Relaxed structures from a DFT study of interstitial Li in LaAlO3 (R-3c)

They can include metastable forms and reference structures, such as a clean host or a free molecule. Learned potentials proposed many of the starting structures, and made any amorphous part.

A periodic cell (Al16La16LiO48, charge +1), relaxed in r2SCAN with forces of up to 0.13 eV/Å left:
81
Lattice="-5.3688 3.0997 8.7405 -5.3688 -3.0997 -8.7405 0 -6.1993 8.7405" pbc="T T T"
La -5.385 -3.107 -5.467
O -5.296 -4.57 -3.366
O -4.095 -2.137 -3.274
O -6.793 -2.355 -3.192
Al -5.367 -3.091 -2.177
La -2.41 -1.384 -1.327
O -3.931 -3.804 -1.181
La -5.369 -6.188 -1.103
O -6.636 -4.048 -1.075
La -8.044 -1.552 -1.101
O -5.457 -1.641 -0.975
Al -2.696 -4.628 -0.014
Li -4.031 -2.318 -0.004
Al -5.375 -0.019 -0.009
O -5.308 -7.666 0.981
O -8.033 -3.045 1.017
O -2.614 -3.01 0.96
O -1.435 -0.604 1.049
O -4.159 -5.241 1.096
O -6.827 -0.623 1.102
O -6.852 -5.457 1.206
O -9.508 -0.796 1.178
O -4.139 -0.841 1.162
La -5.656 -3.268 1.299
Al -5.387 -6.233 2.19
Al -2.7 -1.556 2.158
Al -8.109 -1.523 2.193
O -3.947 -6.924 3.179
O -6.681 -2.294 3.228
O -1.273 -2.292 3.17
O -6.628 -7.158 3.27
La -8.126 -4.671 3.311
La -2.695 -4.64 3.255
O -9.343 -2.472 3.273
O -3.971 -2.508 3.256
O -2.769 -0.075 3.342
La -5.374 -0.011 3.258
O -5.5 -4.714 3.367
O -8.162 -0.059 3.363
Al -5.378 -3.103 4.404
Al -0.02 -3.083 4.361
Al -2.68 1.534 4.356
O -2.564 -6.132 5.347
O -7.99 -6.133 5.361
O -5.281 -1.491 5.358
La -2.688 -1.537 5.443
O -4.092 0.921 5.445
La -5.372 -6.207 5.463
O -9.489 -3.906 5.536
O -4.123 -3.925 5.539
O -6.804 -3.708 5.486
O -1.443 -3.684 5.45
La -8.061 -1.539 5.462
O -6.752 0.75 5.486
Al -2.683 -4.616 6.527
Al -5.328 -0.024 6.524
Al -8.048 -4.641 6.561
O -6.614 -5.404 7.55
O -1.216 -5.389 7.51
O -3.933 -0.754 7.542
O -9.285 -5.574 7.647
O -3.909 -5.612 7.62
La -5.383 -3.104 7.638
O -6.613 -0.916 7.618
O -2.768 -3.184 7.74
O -8.142 -3.149 7.735
O -5.402 1.499 7.698
Al -10.706 -6.17 8.739
Al -2.733 -1.578 8.719
O -5.293 -4.595 9.717
La -2.698 -4.663 9.822
La -8.061 -4.638 9.816
O -4.152 -2.171 9.815
La -5.394 0.004 9.82
O -6.823 -2.342 9.907
Al -5.39 -3.106 10.896
O -3.951 -3.844 11.922
O -6.637 -4.043 11.965
O -5.452 -1.617 12.1
Al -8.059 -4.644 13.053
La -5.31 -3.078 14.145

A periodic cell (Al40La40LiO120, charge +1), relaxed in r2SCAN:
201
Lattice="-2.6844 -4.6495 13.1107 8.0532 7.7492 8.7405 -13.4219 1.5498 4.3702" pbc="T T T"
O 1.431 2.427 3.247
O -2.817 -0.033 3.304
La -0.001 -0.006 3.278
O -1.253 2.165 3.269
Al -8.051 1.546 4.374
Al -2.683 1.548 4.364
O -2.544 3.122 5.421
O 2.818 3.131 5.434
La -2.684 -1.543 5.456
O -6.802 0.659 5.491
O -1.432 0.669 5.492
O -9.483 0.927 5.47
O -4.116 0.923 5.455
O 1.252 0.932 5.47
La -5.368 3.098 5.46
La 0 3.1 5.462
Al -2.68 4.646 6.549
Al -10.743 0.001 6.56
Al -5.375 0 6.551
Al -0.003 -0.002 6.552
Al 2.697 4.648 6.569
La 5.643 6.373 7.412
O -6.63 -0.928 7.645
O -1.259 -0.933 7.636
O -9.316 -0.669 7.624
O -3.942 -0.663 7.611
La -2.695 1.542 7.638
O -3.939 3.72 7.639
O -6.621 3.988 7.618
O -1.259 3.972 7.614
O 4.13 3.983 7.597
O -10.879 1.525 7.688
La -8.054 1.548 7.65
O -5.512 1.528 7.675
O -0.143 1.511 7.691
O -9.307 3.723 7.654
O 1.417 3.716 7.677
O 2.588 6.137 7.731
Al -8.058 -1.55 8.744
Al -2.686 -1.54 8.732
Al -10.74 3.099 8.745
Al -5.371 3.1 8.735
Al -0.042 3.07 8.731
Li 4.027 5.424 8.741
O -4.11 -2.155 9.829
O -13.294 0.027 9.785
La -10.737 0.002 9.832
O -7.918 0.024 9.801
La -5.379 0.014 9.828
O -2.543 0.02 9.799
La -0.009 -0.013 9.835
O -6.803 2.481 9.834
O -1.449 2.46 9.831
La -2.684 4.644 9.826
La -8.054 4.652 9.836
O -5.222 4.668 9.793
O 0.061 4.653 9.83
O 1.239 7.103 9.846
O 6.635 7.13 9.802
O -1.419 -2.425 9.855
O -9.487 2.223 9.875
O -4.124 2.212 9.862
O 1.232 2.23 9.896
O -1.439 6.867 9.87
O 3.922 6.864 9.882
La 2.409 4.473 10.066
Al -5.362 -3.058 10.907
Al -2.699 1.542 10.92
Al -8.056 1.551 10.927
Al -5.324 6.178 10.901
Al -0.045 6.218 10.948
Al 5.355 6.198 10.91
O -3.918 -3.783 11.954
La -8.054 -1.554 12.019
La -13.402 -1.543 12.002
La -2.677 -1.541 12.015
O -9.309 0.622 12.02
O -3.945 0.623 12.014
O 1.425 0.602 12.021
O -11.995 0.866 11.98
O -6.626 0.882 11.984
O -1.266 0.872 11.995
La -10.738 3.095 12.018
La -5.374 3.098 12.015
O -6.608 5.294 12.004
O -1.273 5.279 12.038
O 4.086 5.253 12.019
O -3.931 5.529 11.979
O 1.392 5.512 12.013
O -5.431 7.743 12.019
La 2.686 7.743 12.014
La -2.687 7.753 12.023
O -10.863 -1.586 12.06
O -5.5 -1.575 12.054
O -0.142 -1.572 12.05
O -8.19 3.082 12.059
O -2.82 3.074 12.051
La -0.088 3.063 12.087
O 2.503 3.06 12.077
O -0.149 7.728 12.057
Al -10.735 -0.004 13.112
Al -5.372 0.001 13.108
Al 0 -0.013 13.117
Al -8.062 4.664 13.102
Al -2.7 4.654 13.118
Al 2.675 4.644 13.158
O -7.958 6.259 14.119
La -10.736 -3.1 14.204
O -7.917 -3.084 14.16
La -5.369 -3.097 14.202
O -2.544 -3.064 14.16
O -9.481 -0.884 14.236
O -4.112 -0.869 14.24
O -12.162 -0.626 14.206
O -6.799 -0.624 14.2
O -1.427 -0.62 14.214
La -2.706 1.541 14.218
La 2.681 1.538 14.201
O -10.608 1.572 14.166
La -8.051 1.552 14.2
O -5.243 1.584 14.159
O 0.141 1.57 14.173
O -6.812 3.799 14.24
O -1.442 3.755 14.241
O 3.931 3.755 14.235
O -9.51 4.03 14.221
O -4.128 4.034 14.201
O 1.243 4.032 14.226
La -5.382 6.205 14.199
O -2.558 6.222 14.18
La -0.018 6.203 14.219
O 2.822 6.218 14.177
O -4.111 8.424 14.235
Al -8.051 -1.553 15.292
Al -2.682 -1.551 15.297
Al -13.409 -1.545 15.3
Al -10.745 3.056 15.313
Al -5.375 3.104 15.294
Al -0.004 3.098 15.311
O -6.62 -2.226 16.345
O -6.637 7.064 16.328
O -14.659 -2.462 16.39
O -9.304 -2.485 16.385
O -11.983 -2.215 16.358
La -10.729 -0.018 16.391
O -8.19 -0.027 16.419
La -5.37 -0.005 16.387
O -2.813 -0.03 16.435
La -0.003 -0.011 16.394
O -6.629 2.17 16.373
O -1.249 2.161 16.395
O -9.313 2.431 16.363
O -3.938 2.426 16.351
O 1.436 2.441 16.355
La -8.053 4.65 16.384
O -5.508 4.621 16.425
La -2.693 4.649 16.393
O -0.154 4.621 16.434
O 5.226 4.626 16.417
La 2.684 4.657 16.389
O -3.951 6.823 16.384
Al 2.692 1.552 17.431
Al -16.066 -3.073 17.489
Al -8.049 1.547 17.475
Al -2.68 1.549 17.486
Al -5.374 6.197 17.474
O -10.595 -1.531 18.544
O -7.9 3.125 18.526
O -2.547 3.125 18.535
O 2.865 3.137 18.512
La -13.412 -1.545 18.582
O -12.166 0.66 18.608
O -6.79 0.666 18.595
O -1.417 0.683 18.632
O -9.477 0.925 18.574
O -4.103 0.922 18.576
O 1.282 0.944 18.572
La -5.361 3.098 18.567
La -0.001 3.097 18.576
O -4.116 5.321 18.61
O 1.259 5.315 18.596
O -6.806 5.586 18.566
O -1.425 5.576 18.587
Al -8.051 4.648 19.648
Al -10.732 -0.003 19.669
Al -2.679 4.643 19.666
La -8.036 1.541 20.741
O -9.297 3.713 20.733
O 1.456 3.715 20.739
O -1.242 3.948 20.72
O -6.612 3.991 20.719
O -10.876 1.528 20.783
O -5.495 1.525 20.779
La -2.671 1.541 20.761
O -3.926 3.713 20.759
Al -5.354 3.092 21.842
Al 0.008 3.082 21.858
O -9.445 2.234 22.946
O -6.782 2.467 22.921
La -7.967 4.684 22.874
O -5.235 4.673 22.909

A periodic cell (Al16La16LiO48, charge +1), relaxed in HSE06 with forces of up to 0.21 eV/Å left:
81
Lattice="-5.3688 3.0997 8.7405 -5.3688 -3.0997 -8.7405 0 -6.1993 8.7405" pbc="T T T"
La -5.384 -3.114 -5.462
O -5.267 -4.569 -3.367
O -4.106 -2.112 -3.273
O -6.806 -2.376 -3.191
Al -5.365 -3.091 -2.176
La -2.412 -1.381 -1.328
O -3.913 -3.779 -1.185
La -5.366 -6.186 -1.108
O -6.626 -4.073 -1.077
La -8.044 -1.555 -1.1
O -5.484 -1.646 -0.969
Al -2.696 -4.625 -0.016
Li -4.032 -2.319 -0.006
Al -5.375 -0.021 -0.008
O -5.277 -7.661 0.974
O -8.017 -3.042 1.014
O -2.586 -3.004 0.952
O -4.169 -5.219 1.1
O -6.841 -0.598 1.106
O -1.445 -0.577 1.053
O -6.861 -5.47 1.208
O -4.157 -0.866 1.165
O -9.524 -0.814 1.183
La -5.656 -3.272 1.302
Al -5.386 -6.233 2.191
Al -2.703 -1.557 2.154
Al -8.112 -1.524 2.194
O -3.932 -6.9 3.178
O -6.67 -2.274 3.228
O -1.262 -2.27 3.167
O -6.615 -7.185 3.265
La -8.132 -4.669 3.314
La -2.69 -4.642 3.255
O -9.335 -2.494 3.272
O -3.961 -2.533 3.254
O -2.801 -0.078 3.343
La -5.374 -0.014 3.253
O -5.532 -4.716 3.37
O -8.194 -0.062 3.367
Al -5.378 -3.103 4.406
Al -0.021 -3.083 4.362
Al -2.679 1.534 4.355
O -2.532 -6.132 5.347
O -7.96 -6.129 5.356
O -5.247 -1.487 5.352
La -2.685 -1.534 5.441
O -4.101 0.944 5.445
La -5.376 -6.205 5.467
O -9.503 -3.929 5.536
O -4.139 -3.949 5.54
O -6.814 -3.681 5.493
O -1.454 -3.66 5.454
La -8.066 -1.535 5.466
O -6.765 0.729 5.487
Al -2.684 -4.614 6.527
Al -5.326 -0.024 6.522
Al -8.048 -4.641 6.561
O -1.208 -5.377 7.508
O -3.917 -0.734 7.536
O -9.273 -5.595 7.645
O -3.898 -5.632 7.618
O -6.601 -5.382 7.55
La -5.38 -3.112 7.642
O -6.597 -0.945 7.613
O -2.796 -3.188 7.746
O -8.174 -3.15 7.738
O -5.419 1.495 7.702
Al -10.704 -6.17 8.739
Al -2.735 -1.578 8.718
O -5.262 -4.596 9.717
La -2.703 -4.66 9.823
La -8.059 -4.633 9.816
O -4.164 -2.15 9.816
La -5.393 0.007 9.82
O -6.837 -2.363 9.907
Al -5.391 -3.107 10.896
O -3.937 -3.819 11.922
O -6.625 -4.068 11.962
O -5.479 -1.621 12.104
Al -8.06 -4.644 13.051
La -5.304 -3.078 14.144

A periodic cell (Al16La16LiO48, net moment 1 μB), relaxed in HSE06:
81
Lattice="-5.3688 3.0997 8.7405 -5.3688 -3.0997 -8.7405 0 -6.1993 8.7405" pbc="T T T"
La -5.39 -3.113 -5.459
O -5.271 -4.578 -3.359
O -4.104 -2.129 -3.281
O -6.796 -2.383 -3.2
Al -5.363 -3.093 -2.172
La -2.343 -1.33 -1.379
O -3.927 -3.793 -1.177
La -5.369 -6.196 -1.107
O -6.63 -4.066 -1.075
La -8.051 -1.557 -1.099
O -5.494 -1.642 -0.975
Al -2.699 -4.62 -0.017
Li -4 -2.296 -0.042
Al -5.374 -0.023 -0.006
O -5.282 -7.675 1.007
O -8.034 -3.047 1.021
O -2.595 -3.019 0.973
O -1.438 -0.596 1.05
O -4.164 -5.24 1.099
O -6.842 -0.607 1.105
O -6.857 -5.476 1.2
O -4.159 -0.861 1.17
O -9.523 -0.815 1.197
La -5.656 -3.276 1.296
Al -5.389 -6.232 2.195
Al -2.705 -1.559 2.152
Al -8.112 -1.527 2.198
O -3.945 -6.908 3.184
O -6.67 -2.271 3.231
O -1.263 -2.266 3.177
O -6.629 -7.162 3.277
La -8.155 -4.694 3.333
La -2.688 -4.647 3.255
O -9.334 -2.496 3.282
O -3.962 -2.523 3.265
O -2.782 -0.073 3.331
La -5.375 -0.013 3.259
O -5.528 -4.715 3.366
O -8.194 -0.063 3.362
Al -5.384 -3.108 4.403
Al -0.024 -3.087 4.367
Al -2.682 1.528 4.36
O -2.567 -6.116 5.331
O -7.971 -6.155 5.393
O -5.261 -1.509 5.367
La -2.691 -1.526 5.44
O -6.743 0.7 5.439
O -4.082 0.892 5.439
La -5.377 -6.207 5.472
O -9.51 -3.924 5.55
O -4.146 -3.944 5.541
O -6.826 -3.701 5.481
O -1.466 -3.662 5.452
La -8.067 -1.53 5.469
Al -2.697 -4.601 6.53
Al -5.318 -0.038 6.522
Al -8.054 -4.643 6.568
O -1.216 -5.339 7.545
O -3.923 -0.751 7.542
O -3.916 -5.607 7.621
O -6.605 -5.377 7.559
La -5.384 -3.116 7.648
O -6.601 -0.925 7.615
O -9.267 -5.567 7.686
O -2.806 -3.175 7.733
O -8.161 -3.138 7.726
O -5.344 1.495 7.705
Al -2.735 -1.58 8.721
Al -10.697 -6.166 8.758
O -5.274 -4.6 9.727
La -2.708 -4.666 9.819
La -8.057 -4.633 9.817
O -4.161 -2.161 9.82
La -5.398 0.012 9.816
O -6.831 -2.366 9.891
Al -5.396 -3.108 10.897
O -6.649 -4.058 11.946
O -3.953 -3.842 11.928
O -5.494 -1.61 12.086
Al -8.068 -4.649 13.042
La -5.324 -3.096 14.161

A periodic cell (Al16La16LiO48, charge +1), relaxed in DD-RSH-CAM:
81
Lattice="-5.3688 3.0997 8.7405 -5.3688 -3.0997 -8.7405 0 -6.1993 8.7405" pbc="T T T"
La -5.383 -3.116 -5.465
O -5.275 -4.572 -3.363
O -4.101 -2.121 -3.277
O -6.801 -2.37 -3.19
Al -5.364 -3.09 -2.176
La -2.406 -1.371 -1.336
O -3.919 -3.781 -1.179
La -5.365 -6.189 -1.106
O -6.628 -4.063 -1.074
La -8.043 -1.556 -1.1
O -5.471 -1.644 -0.972
Al -2.697 -4.624 -0.016
Li -4.033 -2.32 -0.007
Al -5.374 -0.022 -0.007
O -5.285 -7.664 0.977
O -8.027 -3.044 1.019
O -2.601 -3.005 0.953
O -1.443 -0.587 1.049
O -4.166 -5.23 1.1
O -6.835 -0.61 1.104
O -6.859 -5.465 1.208
O -4.151 -0.864 1.159
O -9.518 -0.812 1.18
La -5.664 -3.28 1.311
Al -5.385 -6.236 2.191
Al -2.704 -1.557 2.155
Al -8.112 -1.521 2.196
O -3.936 -6.906 3.179
O -6.675 -2.281 3.23
O -1.266 -2.278 3.168
O -6.619 -7.177 3.267
La -8.135 -4.672 3.317
La -2.691 -4.642 3.253
O -9.34 -2.486 3.271
O -3.966 -2.526 3.257
O -2.792 -0.075 3.34
La -5.371 -0.013 3.252
O -5.524 -4.717 3.37
O -8.182 -0.06 3.365
Al -5.379 -3.104 4.408
Al -0.021 -3.083 4.361
Al -2.679 1.534 4.356
O -2.542 -6.13 5.346
O -7.968 -6.13 5.359
O -5.258 -1.489 5.355
La -2.688 -1.53 5.441
O -4.096 0.935 5.446
La -5.377 -6.206 5.466
O -9.499 -3.925 5.535
O -4.134 -3.942 5.539
O -6.81 -3.691 5.493
O -1.451 -3.668 5.452
La -8.066 -1.536 5.465
O -6.761 0.734 5.486
Al -2.684 -4.612 6.526
Al -5.325 -0.026 6.522
Al -8.048 -4.641 6.562
O -1.21 -5.381 7.509
O -3.921 -0.738 7.539
O -9.276 -5.588 7.648
O -3.903 -5.621 7.617
O -6.604 -5.389 7.552
La -5.38 -3.109 7.642
O -6.604 -0.934 7.613
O -2.786 -3.185 7.742
O -8.165 -3.148 7.735
O -5.41 1.498 7.697
Al -10.704 -6.17 8.741
Al -2.735 -1.578 8.717
O -5.271 -4.598 9.72
La -2.704 -4.66 9.825
La -8.059 -4.637 9.817
O -4.162 -2.157 9.812
La -5.397 0.009 9.817
O -6.833 -2.357 9.906
Al -5.39 -3.106 10.895
O -3.94 -3.823 11.924
O -6.629 -4.058 11.962
O -5.471 -1.618 12.1
Al -8.059 -4.643 13.049
La -5.301 -3.077 14.141

A periodic cell (Al16La16LiO48, net moment 1 μB), relaxed in DD-RSH-CAM with forces of up to 0.11 eV/Å left:
81
Lattice="-5.3688 3.0997 8.7405 -5.3688 -3.0997 -8.7405 0 -6.1993 8.7405" pbc="T T T"
La -5.39 -3.114 -5.459
O -5.279 -4.579 -3.354
O -4.099 -2.139 -3.285
O -6.792 -2.379 -3.2
Al -5.363 -3.093 -2.17
La -2.345 -1.326 -1.377
O -3.935 -3.798 -1.17
La -5.37 -6.196 -1.106
O -6.637 -4.057 -1.073
La -8.051 -1.557 -1.098
O -5.481 -1.64 -0.979
Al -2.7 -4.619 -0.016
Li -4.002 -2.299 -0.039
Al -5.373 -0.025 -0.006
O -5.288 -7.679 1.012
O -8.041 -3.051 1.025
O -2.608 -3.022 0.977
O -1.431 -0.604 1.049
O -4.161 -5.253 1.099
O -6.837 -0.618 1.104
O -6.854 -5.474 1.197
O -4.15 -0.857 1.163
O -9.516 -0.809 1.194
La -5.661 -3.284 1.298
Al -5.388 -6.236 2.196
Al -2.707 -1.559 2.151
Al -8.113 -1.526 2.198
O -3.949 -6.915 3.186
O -6.675 -2.277 3.234
O -1.268 -2.271 3.177
O -6.633 -7.155 3.28
La -8.158 -4.696 3.334
La -2.689 -4.646 3.256
O -9.341 -2.482 3.284
O -3.968 -2.513 3.268
O -2.775 -0.072 3.327
La -5.376 -0.013 3.259
O -5.519 -4.714 3.364
O -8.183 -0.06 3.357
Al -5.383 -3.108 4.406
Al -0.025 -3.085 4.366
Al -2.681 1.526 4.36
O -2.572 -6.118 5.335
O -7.978 -6.157 5.397
O -5.27 -1.511 5.371
La -2.691 -1.526 5.438
O -6.74 0.706 5.44
O -4.078 0.883 5.438
La -5.376 -6.208 5.474
O -9.505 -3.918 5.547
O -4.14 -3.937 5.538
O -6.82 -3.71 5.482
O -1.462 -3.67 5.45
La -8.066 -1.529 5.469
Al -2.698 -4.597 6.528
Al -5.317 -0.04 6.521
Al -8.053 -4.642 6.569
O -1.219 -5.342 7.547
O -3.928 -0.755 7.543
O -3.919 -5.594 7.621
O -6.61 -5.383 7.562
La -5.384 -3.116 7.648
O -6.605 -0.916 7.615
O -9.271 -5.556 7.687
O -2.799 -3.17 7.727
O -8.153 -3.135 7.723
O -5.342 1.499 7.7
Al -2.738 -1.581 8.718
Al -10.694 -6.165 8.761
O -5.284 -4.604 9.731
La -2.708 -4.666 9.819
La -8.054 -4.634 9.817
O -4.158 -2.172 9.816
La -5.399 0.013 9.813
O -6.828 -2.36 9.89
Al -5.396 -3.108 10.895
O -6.652 -4.048 11.948
O -3.957 -3.847 11.929
O -5.485 -1.605 12.08
Al -8.068 -4.65 13.039
La -5.316 -3.088 14.155
